Computed values

Formula, Symmetry, System, Theory, Remark, Result, measured
InTa3Bi5, P6/mmm, -1% biaxial strain in the (10-10) plane, r²SCAN, -, average volume per atom 29 Å^3/atom, -
InCaSbSe, R3m, -, PBEsol, -, electron band mass 0.06 mₑ, -
Pb2MgSbBi, Cmc21, -, r²SCAN, -, lowest zone-centre optic mode frequency (negative when imaginary) 25.14 cm⁻¹, -
Hg4STe3, P-43m, -, r²SCAN, -, average volume per atom 33 Å^3/atom, -
Cu7NaO4, C2/m, -, r²SCAN, -, mean distance between the sodium site and the 2 closest atoms 2.180 Å, -
MnFe2PdCo2, P4mm, -, r²SCAN, -, E_f -0.2 eV per atom, -
TaZrHfO6, Cmmm, -, PBEsol, -, DOS near E_F (about ±0.4 eV) 0.504 states/eV per atom; E − E(I4mm ordering) 7.551 meV per atom, -
HgAt, Fm-3m, -, LDA, -, average volume per atom 33 Å^3/atom, -
BaSbO3, C2/m, +1.5% uniaxial strain along [001], PBEsol, -, elastic strain energy 1.629 meV per atom; axial stress under uniaxial loading (tensile positive) 2.443 GPa, -
Ni6Pt4Co3Fe, Pm, -, SevenNet-l3i5 (machine-learned potential), -, average volume per atom 13 Å^3/atom, -
V5Ru4Co, P4/mmm, -0.75% biaxial strain in the (001) plane, PBEsol, "doubtful: the average over energy may be far from the value at the Fermi level itself, and can even change the other way", DOS near E_F (about ±0.2 eV) 1.352 states/eV per atom, -
KCO2H, Cmcm, -2% biaxial strain in the (100) plane, HSE06, -, computed bandgap 6.3 eV, -
PtSr2Ge, R3m, -, HSE06, -, average volume per atom 35 Å^3/atom, -
WCr6Si, Pm-3, -, SevenNet-0 (machine-learned potential), -, K_0 229 GPa, -
Ti2I5Br, Amm2, +1% biaxial strain in the (001) plane, PBEsol+DMFT, -, largest long-lived d-shell local moment in the paramagnetic state 0.710 μ_B; largest unscreened (instantaneous) d-shell local moment 1.550 μ_B; effective mass enhancement 1.834, -
Al4BaO7, C2/c, -, MACE-MPA-0 (machine-learned potential), -, average volume per atom 14 Å^3/atom, -
InYOSe2, P4/nmm, -, TM, doubtful, harmonic mean of the directional hole effective masses 0.537 mₑ, -
CrCa2SbO6, C2/m, spins parallel, optPBE-vdW, -, highest spin moment of any atom 2.738 μ_B, "CrCa2SbO6 (P21/c): ordered moment 2.6 μB (for Cr, low-temperature neutron powder diffraction)"
SnTlFe6, P4/mmm, -, AM05, -, net magnetic moment μ 1.7 Bohr magnetons per atom, -
InMn2CuS4, I-42m, -, r²SCANh, -, computed bandgap 2.2 eV, -
Ba3NiNb2O9, P-3m1, -2.25% uniaxial strain along [11-20], LC-ωPBE, -, highest spin moment of any atom 1.741 μ_B, "unstrained Ba3NiNb2O9 (P-3m1): ordered moment 1.81 μB (for Ni, 2 K, neutron powder diffraction)"
C10H5F5Fe, P21/m, at 3 GPa, HSE06+D3, -, computed smallest direct gap 4.950 eV, -
wolframite-type FeVO4, P2/c, -, HLE17, -, highest spin moment of any atom 3.972 μ_B, "FeVO4 (P-1): ordered moment 4.51 μB (for Fe, the largest of three sites, along the ellipse's major axis, at 2 K, by neutron diffraction)"
Cd3MgSTe3, P3m1, -, N12, -, electron band mass 0.11 mₑ, -
Sn2Ni3Cu2, C2/m, -, SevenNet-l3i5 (machine-learned potential), -, average volume per atom 16 Å^3/atom, -
C14H8N2, P21, at 3 GPa, PBEsol+D3(BJ), doubtful: this method may have relaxed the cell to another structure than the given one, computed smallest direct gap 2.419 eV, -
defect chalcopyrite cadmium aluminum selenide, I-4, +1.6% biaxial strain in the (001) plane, LDA, doubtful, harmonic mean of the directional hole effective masses 0.383 mₑ, -
Sc2Ni2Zn, Immm, at 2 GPa, SOGGA, -, DOS near E_F (about ±0.2 eV) 0.622 states/eV per atom, -
Ag2HgGeSSe3, Cm, -, HSE06, -, computed bandgap 0.7 eV, -
Na3Ba3Sb2Bi, P-62m, -, r²SCAN, -, electron band mass 0.24 mₑ, -
Nb2W3Ta2, R-3m, -, PBEsol, -, elastic tensor component C33 316.0 GPa; elastic tensor component C44 79.27 GPa; Poisson's ratio (Voigt–Reuss–Hill average) 0.371; longitudinal acoustic velocity (polycrystalline average) 4.650 km/s; polycrystalline transverse sound velocity 2.105 km/s; elastic Debye temperature θ_D 277.1 K, -
AlAg2AuSc4, R-3m, -, PBEsol, -, lowest zone-centre optic mode frequency (negative when imaginary) 47.08 cm⁻¹, -